| Formula | Space group | Case | Functional | Remark | Result | observed |
|---|---|---|---|---|---|---|
| TaRh | - | film with its surfaces parallel to the (001) planes, film thickness ca. 11 Å, {0001} surface in the underlying hexagonal setting | GGA-PBEsol | - | cell parameter a 2.825 Å; unit-cell edge length b 4.816 Å; average nearest-neighbor distance 2.657 Å; vertical distance between the top and bottom atoms 9.055 Å | - |
| HfPd5Al | P4/mmm | Ti substituting for Hf, 12.5% Ti | r²SCAN | - | cell parameter a 4.005 Å; c-axis length 6.904 Å; mean dopant-site bond length (CN = 12) 2.782 Å; volume change per atom -0.466 % | - |
| RhNiCu6 | P4/mmm | - | r²SCAN | - | cell parameter a 3.600 Å; c-axis length 7.189 Å | - |
| Zr₄Au₄AlGa₃ | P4̄3m, no. 215 | - | r²SCAN | - | cell parameter a 6.271 Å; crystal density 9.350 g/cc; average nearest-neighbor distance 2.709 Å; average bond length from Au to its 8 closest atoms 2.716 Å | - |
| Sc2HfGa | - | (110) film, about 9 Å thick (on the ordered crystal's own axes) | GGA-PBEsol | - | cell parameter a 4.512 Å; unit-cell edge length b 7.984 Å; average nearest-neighbor distance 2.899 Å; vertical distance between the top and bottom atoms 6.834 Å | - |
| Mg2Au3Ag3 | Immm | Hg substituting for Au (14-fold site), 1 in 12 | r²SCAN | - | cell parameter a 4.791 Å; unit-cell edge length b 4.792 Å; c-axis length 12.30 Å; mean dopant-site bond length (CN = 14) 3.080 Å; volume change per atom 0.760 % | - |
| Zn2SnGeP4 | I-4 | Cu substituting for Zn (site 2 of 2), 10% Cu | r²SCAN | - | cell parameter a 5.537 Å; c-axis length 11.00 Å; mean dopant-site bond length (CN = 4) 2.293 Å; volume change per atom -0.757 % | - |
| delafossite AgAlO₂ | R3̄m, no. 166 | yttrium on the silver site (YAg), with 14.3% yttrium | r²SCAN | - | cell parameter a 2.892 Å; c-axis length 18.80 Å; mean dopant-site bond length (CN = 2) 2.170 Å; volume change per atom 3.139 % | - |
| 1T-TaS₂ | P3̄m1, no. 164 | - | r²SCAN+rVV10 | - | cell parameter a 3.366 Å; c-axis length 5.943 Å | a = 3.346, c = 5.86 Å (α, CdI2 type (C6), X-ray diffraction) |
| YPt₂Cu | P4/mmm, no. 123 | - | r²SCAN | - | cell parameter a 4.124 Å; c-axis length 3.925 Å | - |
| NiCo₂Ge₂ | P6̄m2, no. 187 | gold on the nickel site (AuNi), site fraction 1/6 | r²SCAN | not the ground state | cell parameter a 3.942 Å; c-axis length 4.972 Å; mean dopant-site bond length (CN = 11) 2.638 Å; volume change per atom 4.342 % | - |
| perovskite SrSnO₃ | Pnma, no. 62 | iron on the tin site (FeSn), site fraction 1/8 | r²SCAN | - | cell parameter a 5.703 Å; unit-cell edge length b 8.018 Å; c-axis length 5.710 Å; mean dopant-site bond length (CN = 6) 1.967 Å; volume change per atom -1.527 % | - |
| Cd₆ZnSTe₆ | P1, no. 1 | - | r²SCAN | - | cell parameter a 7.832 Å; unit-cell edge length b 9.039 Å; c-axis length 14.29 Å | - |
| full-Heusler Co₂FeAl | - | gold on the aluminum site (AuAl), site fraction 1/8 | r²SCAN | - | cell parameter a 5.700 Å; mean dopant-site bond length (CN = 8) 2.508 Å; volume change per atom 2.370 % | - |
| Sc₂Rh₃Sn₂ | Cm, no. 8 | - | r²SCAN | - | cell parameter a 7.782 Å; unit-cell edge length b 4.494 Å; c-axis length 7.728 Å; crystal density 8.294 g/cc; average nearest-neighbor distance 2.718 Å; average bond length from Rh to its 11 closest atoms 2.860 Å | - |
| laitakarite (Bi₄Se₃) | - | beryllium on the bismuth site (BeBi) (3-fold site), site fraction 1/16 | r²SCAN+D3(BJ) | - | cell parameter a 4.216 Å; c-axis length 41.30 Å; mean dopant-site bond length (CN = 3) 2.491 Å; volume change per atom -1.082 % | - |
| AsSe₂ | C2/m, no. 12 | sulfur on the selenium site (SSe) (site 3 of 4), site fraction 1/24 | r²SCAN+D3(BJ) | - | cell parameter a 15.60 Å; unit-cell edge length b 3.839 Å; c-axis length 12.00 Å; average distance from the dopant site to its nearest neighbor 2.220 Å; volume change per atom -0.620 % | - |
| RuRh₂NiAl₄ | Amm2, no. 38 | lithium on the nickel site (LiNi), site fraction 1/4 | r²SCAN | - | cell parameter a 4.178 Å; unit-cell edge length b 5.955 Å; c-axis length 8.341 Å; mean dopant-site bond length (CN = 8) 2.595 Å; volume change per atom 0.817 % | - |
| La₃P₂S | P3̄m1, no. 164 | - | r²SCAN | - | cell parameter a 4.256 Å; c-axis length 10.39 Å | - |
| Si₄CGe₃ | Pmm2, no. 25 | lead on the silicon site (PbSi) (site 8 of 8), with 6.25% lead | r²SCAN | - | cell parameter a 3.729 Å; unit-cell edge length b 3.780 Å; c-axis length 21.40 Å; mean dopant-site bond length (CN = 2) 2.471 Å; volume change per atom 2.720 % | - |
| LaPt₃Sb | I4mm, no. 107 | - | r²SCAN | - | cell parameter a 4.216 Å; c-axis length 11.81 Å | - |
| Mn₈N | Fm3̄m, no. 225 | carbon on the nitrogen site (CN), site fraction 1/4 | r²SCAN | doubtful: the cells may be in different spin or electronic states, so their differences needn't come from the stated change | cell parameter a 7.781 Å; mean dopant-site bond length (CN = 6) 1.985 Å; volume change per atom 1.210 % | - |
| rock-salt MgSe | Fm3̄m, no. 225 | platinum on the magnesium site (PtMg), site fraction 1/16 | r²SCAN | - | cell parameter a 5.475 Å; mean dopant-site bond length (CN = 6) 2.693 Å; volume change per atom 0.573 % | - |
| Ca₂Cu₃Ge | P6₃/mmc, no. 194 | - | r²SCAN | - | cell parameter a 5.341 Å; c-axis length 8.449 Å; crystal density 5.464 g/cc; average nearest-neighbor distance 2.748 Å; minimum distance between any two atoms 2.617 Å | - |
| Sr₂CaGa₂Ge₂ | Immm, no. 71 | - | r²SCAN | - | cell parameter a 4.164 Å; unit-cell edge length b 4.698 Å; c-axis length 18.93 Å; crystal density 4.483 g/cc; average nearest-neighbor distance 2.809 Å; minimum distance between any two atoms 2.387 Å | - |
| ordered HfSe₁.₅Te₀.₅ | C2/m, no. 12 | iodine on the tellurium site (ITe), site fraction 1/4 | r²SCAN+D3(BJ) | - | cell parameter a 26.62 Å; unit-cell edge length b 3.789 Å; c-axis length 6.566 Å; mean dopant-site bond length (CN = 3) 2.948 Å; volume change per atom -0.219 % | - |
| SiO2 | Cc | - | GGA-PBEsol | - | cell parameter a 5.065 Å; unit-cell edge length b 8.708 Å; c-axis length 8.367 Å | a = 18.49, b = 4.991 Å (single crystal, single-crystal X-ray diffraction, on the paper's own axes) |
| monoclinic AlNbO₄ | C2/m, no. 12 | - | r²SCAN | - | cell parameter a 12.13 Å; unit-cell edge length b 3.764 Å; c-axis length 6.481 Å | a = 12.156, b = 3.735, c = 6.489 Å (X-ray powder diffraction, on the paper's own axes) |
| MgCdHgTe₃ | P4̄m2, no. 115 | indium on the cadmium site (InCd), site fraction 1/4 | r²SCAN | - | cell parameter a 4.658 Å; c-axis length 19.57 Å; mean dopant-site bond length (CN = 4) 2.913 Å; volume change per atom 1.520 % | - |
| MnCo₄In | F4̄3m, no. 216 | - | r²SCAN | - | cell parameter a 6.787 Å | - |
| RuSeTe | P21/c | - | r²SCAN | - | cell parameter a 6.434 Å; unit-cell edge length b 6.222 Å; c-axis length 6.443 Å | - |
| SrMgAu5 | I-4m2 | - | r²SCAN | - | cell parameter a 7.225 Å; c-axis length 5.413 Å; crystal density 12.89 g/cc; average nearest-neighbor distance 2.835 Å; minimum distance between any two atoms 2.707 Å | - |